First-principles data

[r2SCAN+rVV10] tetragonal SeTeZn2 (space group P-4m2): r2SCAN-BTE κl ∥ a at 300 K = 13.47 W/m·K, lattice thermal conductivity along the b axis at 300 K (BTE, r2SCAN) = 13.47 W/m·K, lattice contribution to the c-axis thermal conductivity at 300 K from Boltzmann transport theory at the r2SCAN level = 12.38 W/m·K, thermal-conductivity-weighted median phonon mean free path at 300 K from r2SCAN BTE calculations = 147.9 nm, isotopically pure average lattice thermal conductivity at 300 K (r2SCAN, BTE) = 13.61 W/m·K, Γ_4ph/Γ_total of heat-carrying phonons at 300 K (r2SCAN, BTE) = 17.4 %
[r²SCAN] Sr3Ga2O6 (space group I4/mmm): r2SCAN-BTE κl ∥ a at 300 K = 6.20 W/m·K, lattice thermal conductivity along the b axis at 300 K (BTE, r2SCAN) = 6.20 W/m·K, lattice contribution to the c-axis thermal conductivity at 300 K from Boltzmann transport theory at the r2SCAN level = 4.52 W/m·K, thermal-conductivity-weighted median phonon mean free path at 300 K from r2SCAN BTE calculations = 17.1 nm, isotopically pure average lattice thermal conductivity at 300 K (r2SCAN, BTE) = 5.65 W/m·K, Γ_4ph/Γ_total of heat-carrying phonons at 300 K (r2SCAN, BTE) = 7.3 %
[r²SCAN] tetragonal Ag2O8Sr5 (space group I4/mmm): r2SCAN-BTE κl ∥ a at 300 K = 4.24 W/m·K, lattice thermal conductivity along the b axis at 300 K (BTE, r2SCAN) = 4.24 W/m·K, lattice contribution to the c-axis thermal conductivity at 300 K from Boltzmann transport theory at the r2SCAN level = 4.99 W/m·K, thermal-conductivity-weighted median phonon mean free path at 300 K from r2SCAN BTE calculations = 16.9 nm, isotopically pure average lattice thermal conductivity at 300 K (r2SCAN, BTE) = 4.50 W/m·K, Γ_4ph/Γ_total of heat-carrying phonons at 300 K (r2SCAN, BTE) = 9.3 %
[r²SCAN] Cu2GaTe3 (space group Cc) (remark: without scattering by electrons; metallic, and in good metals electrons carry most of the heat; the lattice part leaves out scattering by electrons, so may be too high): r2SCAN-BTE κl ∥ a at 300 K = 14.15 W/m·K, lattice thermal conductivity along the b axis at 300 K (BTE, r2SCAN) = 13.46 W/m·K, lattice contribution to the c-axis thermal conductivity at 300 K from Boltzmann transport theory at the r2SCAN level = 14.17 W/m·K, isotopically pure average lattice thermal conductivity at 300 K (r2SCAN, BTE) = 14.13 W/m·K, max. principal κL (300 K, BTE, r2SCAN) = 14.48 W/m·K
[r²SCAN] SrGa2As2 (space group P2/m): r2SCAN-BTE κl ∥ a at 300 K = 4.35 W/m·K, lattice thermal conductivity along the b axis at 300 K (BTE, r2SCAN) = 5.78 W/m·K, lattice contribution to the c-axis thermal conductivity at 300 K from Boltzmann transport theory at the r2SCAN level = 3.88 W/m·K, thermal-conductivity-weighted median phonon mean free path at 300 K from r2SCAN BTE calculations = 36.3 nm, isotopically pure average lattice thermal conductivity at 300 K (r2SCAN, BTE) = 4.73 W/m·K, Γ_4ph/Γ_total of heat-carrying phonons at 300 K (r2SCAN, BTE) = 5.2 %
[r²SCAN] tetragonal AgCuHgS4Sn (space group I-4) (remark: without scattering by electrons): r2SCAN-BTE κl ∥ a at 300 K = 1.10 W/m·K, lattice thermal conductivity along the b axis at 300 K (BTE, r2SCAN) = 1.10 W/m·K, lattice contribution to the c-axis thermal conductivity at 300 K from Boltzmann transport theory at the r2SCAN level = 0.87 W/m·K, isotopically pure average lattice thermal conductivity at 300 K (r2SCAN, BTE) = 1.03 W/m·K, max. principal κL (300 K, BTE, r2SCAN) = 1.10 W/m·K
[r²SCAN] orthorhombic Se4SrTb2 (space group Pnma): r2SCAN-BTE κl ∥ a at 300 K = 0.87 W/m·K, lattice thermal conductivity along the b axis at 300 K (BTE, r2SCAN) = 2.43 W/m·K, lattice contribution to the c-axis thermal conductivity at 300 K from Boltzmann transport theory at the r2SCAN level = 1.21 W/m·K, thermal-conductivity-weighted median phonon mean free path at 300 K from r2SCAN BTE calculations = 17.3 nm, isotopically pure average lattice thermal conductivity at 300 K (r2SCAN, BTE) = 1.52 W/m·K, Γ_4ph/Γ_total of heat-carrying phonons at 300 K (r2SCAN, BTE) = 12.7 %
[r2SCAN+rVV10] tetragonal La2Se4Sr (space group I-42d): r2SCAN-BTE κl ∥ a at 300 K = 1.75 W/m·K, lattice thermal conductivity along the b axis at 300 K (BTE, r2SCAN) = 1.75 W/m·K, lattice contribution to the c-axis thermal conductivity at 300 K from Boltzmann transport theory at the r2SCAN level = 1.79 W/m·K, thermal-conductivity-weighted median phonon mean free path at 300 K from r2SCAN BTE calculations = 12.4 nm, isotopically pure average lattice thermal conductivity at 300 K (r2SCAN, BTE) = 1.79 W/m·K, Γ_4ph/Γ_total of heat-carrying phonons at 300 K (r2SCAN, BTE) = 7.0 %
[r²SCAN] tetragonal KLiTe (space group P4/nmm): r2SCAN-BTE κl ∥ a at 300 K = 2.82 W/m·K, lattice thermal conductivity along the b axis at 300 K (BTE, r2SCAN) = 2.82 W/m·K, lattice contribution to the c-axis thermal conductivity at 300 K from Boltzmann transport theory at the r2SCAN level = 1.46 W/m·K, thermal-conductivity-weighted median phonon mean free path at 300 K from r2SCAN BTE calculations = 17.3 nm, isotopically pure average lattice thermal conductivity at 300 K (r2SCAN, BTE) = 2.45 W/m·K, Γ_4ph/Γ_total of heat-carrying phonons at 300 K (r2SCAN, BTE) = 17.1 %
[r2SCAN+rVV10] tetragonal Al2AsBi (space group I-42d): r2SCAN-BTE κl ∥ a at 300 K = 20.34 W/m·K, lattice thermal conductivity along the b axis at 300 K (BTE, r2SCAN) = 20.34 W/m·K, lattice contribution to the c-axis thermal conductivity at 300 K from Boltzmann transport theory at the r2SCAN level = 17.18 W/m·K, thermal-conductivity-weighted median phonon mean free path at 300 K from r2SCAN BTE calculations = 352.5 nm, isotopically pure average lattice thermal conductivity at 300 K (r2SCAN, BTE) = 19.29 W/m·K, Γ_4ph/Γ_total of heat-carrying phonons at 300 K (r2SCAN, BTE) = 10.7 %
[r²SCAN] orthorhombic Cu2RbTaTe4 (space group Ama2): r2SCAN-BTE κl ∥ a at 300 K = 0.28 W/m·K, lattice thermal conductivity along the b axis at 300 K (BTE, r2SCAN) = 0.16 W/m·K, lattice contribution to the c-axis thermal conductivity at 300 K from Boltzmann transport theory at the r2SCAN level = 0.48 W/m·K, thermal-conductivity-weighted median phonon mean free path at 300 K from r2SCAN BTE calculations = 5.8 nm, isotopically pure average lattice thermal conductivity at 300 K (r2SCAN, BTE) = 0.31 W/m·K, Γ_4ph/Γ_total of heat-carrying phonons at 300 K (r2SCAN, BTE) = 29.7 %
[r2SCAN+rVV10] tetragonal CdMg3Te4 (space group P-4m2): r2SCAN-BTE κl ∥ a at 300 K = 6.60 W/m·K, lattice thermal conductivity along the b axis at 300 K (BTE, r2SCAN) = 6.60 W/m·K, lattice contribution to the c-axis thermal conductivity at 300 K from Boltzmann transport theory at the r2SCAN level = 4.83 W/m·K, thermal-conductivity-weighted median phonon mean free path at 300 K from r2SCAN BTE calculations = 122.8 nm, isotopically pure average lattice thermal conductivity at 300 K (r2SCAN, BTE) = 6.16 W/m·K, Γ_4ph/Γ_total of heat-carrying phonons at 300 K (r2SCAN, BTE) = 18.2 %
[r²SCAN] rhombohedral In10MgO16 (space group R3m): r2SCAN-BTE κl ∥ a at 300 K = 7.92 W/m·K, lattice thermal conductivity along the b axis at 300 K (BTE, r2SCAN) = 7.92 W/m·K, lattice contribution to the c-axis thermal conductivity at 300 K from Boltzmann transport theory at the r2SCAN level = 5.75 W/m·K, thermal-conductivity-weighted median phonon mean free path at 300 K from r2SCAN BTE calculations = 85.6 nm, isotopically pure average lattice thermal conductivity at 300 K (r2SCAN, BTE) = 7.21 W/m·K, Γ_4ph/Γ_total of heat-carrying phonons at 300 K (r2SCAN, BTE) = 4.2 %
[r2SCAN+rVV10] trigonal CaP2Zn2 (space group P-3m1): r2SCAN-BTE κl ∥ a at 300 K = 7.99 W/m·K, lattice thermal conductivity along the b axis at 300 K (BTE, r2SCAN) = 7.99 W/m·K, lattice contribution to the c-axis thermal conductivity at 300 K from Boltzmann transport theory at the r2SCAN level = 5.30 W/m·K, thermal-conductivity-weighted median phonon mean free path at 300 K from r2SCAN BTE calculations = 53.9 nm, isotopically pure average lattice thermal conductivity at 300 K (r2SCAN, BTE) = 7.34 W/m·K, Γ_4ph/Γ_total of heat-carrying phonons at 300 K (r2SCAN, BTE) = 7.0 %; vs experimental value: thermal conductivity = 3.3 W/(m K) (295 K, experimental lattice thermal conductivity)
[r²SCAN] cubic O8SiTi3 (space group P-43m): r2SCAN-BTE κl ∥ a at 300 K = 3.69 W/m·K, lattice thermal conductivity along the b axis at 300 K (BTE, r2SCAN) = 3.69 W/m·K, lattice contribution to the c-axis thermal conductivity at 300 K from Boltzmann transport theory at the r2SCAN level = 3.69 W/m·K, thermal-conductivity-weighted median phonon mean free path at 300 K from r2SCAN BTE calculations = 2.8 nm, isotopically pure average lattice thermal conductivity at 300 K (r2SCAN, BTE) = 3.70 W/m·K, Γ_4ph/Γ_total of heat-carrying phonons at 300 K (r2SCAN, BTE) = 12.6 %
[r²SCAN] SeZn: r2SCAN-BTE κl ∥ a at 300 K = 19.69 W/m·K, lattice thermal conductivity along the b axis at 300 K (BTE, r2SCAN) = 19.69 W/m·K, lattice contribution to the c-axis thermal conductivity at 300 K from Boltzmann transport theory at the r2SCAN level = 19.69 W/m·K, thermal-conductivity-weighted median phonon mean free path at 300 K from r2SCAN BTE calculations = 115.8 nm, isotopically pure average lattice thermal conductivity at 300 K (r2SCAN, BTE) = 20.91 W/m·K, Γ_4ph/Γ_total of heat-carrying phonons at 300 K (r2SCAN, BTE) = 16.0 %; vs experimental value: thermal conductivity = 19 W/(m K) (sphalerite), thermal conductivity = 0.19 W/(cm K) (298 K)
[r2SCAN+rVV10] AgCd2AlTe4 (space group I-42m): r2SCAN-BTE κl ∥ a at 300 K = 2.14 W/m·K, lattice thermal conductivity along the b axis at 300 K (BTE, r2SCAN) = 2.14 W/m·K, lattice contribution to the c-axis thermal conductivity at 300 K from Boltzmann transport theory at the r2SCAN level = 2.16 W/m·K, thermal-conductivity-weighted median phonon mean free path at 300 K from r2SCAN BTE calculations = 94.1 nm, isotopically pure average lattice thermal conductivity at 300 K (r2SCAN, BTE) = 2.16 W/m·K, Γ_4ph/Γ_total of heat-carrying phonons at 300 K (r2SCAN, BTE) = 26.8 %
[r²SCAN] orthorhombic GeNa2O3 (space group Cmc21): r2SCAN-BTE κl ∥ a at 300 K = 4.30 W/m·K, lattice thermal conductivity along the b axis at 300 K (BTE, r2SCAN) = 4.51 W/m·K, lattice contribution to the c-axis thermal conductivity at 300 K from Boltzmann transport theory at the r2SCAN level = 6.18 W/m·K, thermal-conductivity-weighted median phonon mean free path at 300 K from r2SCAN BTE calculations = 24.2 nm, isotopically pure average lattice thermal conductivity at 300 K (r2SCAN, BTE) = 5.02 W/m·K, Γ_4ph/Γ_total of heat-carrying phonons at 300 K (r2SCAN, BTE) = 10.1 %
[r²SCAN] delafossite CuRhO2 (space group R-3m): r2SCAN-BTE κl ∥ a at 300 K = 77.47 W/m·K, lattice thermal conductivity along the b axis at 300 K (BTE, r2SCAN) = 77.47 W/m·K, lattice contribution to the c-axis thermal conductivity at 300 K from Boltzmann transport theory at the r2SCAN level = 77.95 W/m·K, thermal-conductivity-weighted median phonon mean free path at 300 K from r2SCAN BTE calculations = 107.0 nm, isotopically pure average lattice thermal conductivity at 300 K (r2SCAN, BTE) = 79.90 W/m·K, Γ_4ph/Γ_total of heat-carrying phonons at 300 K (r2SCAN, BTE) = 20.5 %
[r2SCAN+rVV10] orthorhombic CdCu2Se4Si (space group Pmn21): r2SCAN-BTE κl ∥ a at 300 K = 3.01 W/m·K, lattice thermal conductivity along the b axis at 300 K (BTE, r2SCAN) = 2.16 W/m·K, lattice contribution to the c-axis thermal conductivity at 300 K from Boltzmann transport theory at the r2SCAN level = 3.18 W/m·K, thermal-conductivity-weighted median phonon mean free path at 300 K from r2SCAN BTE calculations = 131.0 nm, isotopically pure average lattice thermal conductivity at 300 K (r2SCAN, BTE) = 2.81 W/m·K, Γ_4ph/Γ_total of heat-carrying phonons at 300 K (r2SCAN, BTE) = 15.4 %
[r²SCAN] cubic Cd6O8Pt (space group Fm-3m): r2SCAN-BTE κl ∥ a at 300 K = 5.29 W/m·K, lattice thermal conductivity along the b axis at 300 K (BTE, r2SCAN) = 5.29 W/m·K, lattice contribution to the c-axis thermal conductivity at 300 K from Boltzmann transport theory at the r2SCAN level = 5.29 W/m·K, thermal-conductivity-weighted median phonon mean free path at 300 K from r2SCAN BTE calculations = 66.1 nm, isotopically pure average lattice thermal conductivity at 300 K (r2SCAN, BTE) = 5.32 W/m·K, Γ_4ph/Γ_total of heat-carrying phonons at 300 K (r2SCAN, BTE) = 8.4 %
[r2SCAN+rVV10] monoclinic Ge3PbSe4 (space group Pm): r2SCAN-BTE κl ∥ a at 300 K = 1.21 W/m·K, lattice thermal conductivity along the b axis at 300 K (BTE, r2SCAN) = 2.75 W/m·K, lattice contribution to the c-axis thermal conductivity at 300 K from Boltzmann transport theory at the r2SCAN level = 0.66 W/m·K, thermal-conductivity-weighted median phonon mean free path at 300 K from r2SCAN BTE calculations = 12.4 nm, isotopically pure average lattice thermal conductivity at 300 K (r2SCAN, BTE) = 1.56 W/m·K, Γ_4ph/Γ_total of heat-carrying phonons at 300 K (r2SCAN, BTE) = 11.4 %
[r2SCAN+rVV10] ecandrewsite (O3TiZn): r2SCAN-BTE κl ∥ a at 300 K = 7.29 W/m·K, lattice thermal conductivity along the b axis at 300 K (BTE, r2SCAN) = 7.29 W/m·K, lattice contribution to the c-axis thermal conductivity at 300 K from Boltzmann transport theory at the r2SCAN level = 6.10 W/m·K, thermal-conductivity-weighted median phonon mean free path at 300 K from r2SCAN BTE calculations = 41.1 nm, isotopically pure average lattice thermal conductivity at 300 K (r2SCAN, BTE) = 6.96 W/m·K, Γ_4ph/Γ_total of heat-carrying phonons at 300 K (r2SCAN, BTE) = 10.4 %
[r2SCAN+rVV10] Ga4GeSb2Se (space group I-42m): r2SCAN-BTE κl ∥ a at 300 K = 10.20 W/m·K, lattice thermal conductivity along the b axis at 300 K (BTE, r2SCAN) = 10.20 W/m·K, lattice contribution to the c-axis thermal conductivity at 300 K from Boltzmann transport theory at the r2SCAN level = 9.32 W/m·K, thermal-conductivity-weighted median phonon mean free path at 300 K from r2SCAN BTE calculations = 99.9 nm, isotopically pure average lattice thermal conductivity at 300 K (r2SCAN, BTE) = 10.09 W/m·K, Γ_4ph/Γ_total of heat-carrying phonons at 300 K (r2SCAN, BTE) = 11.0 %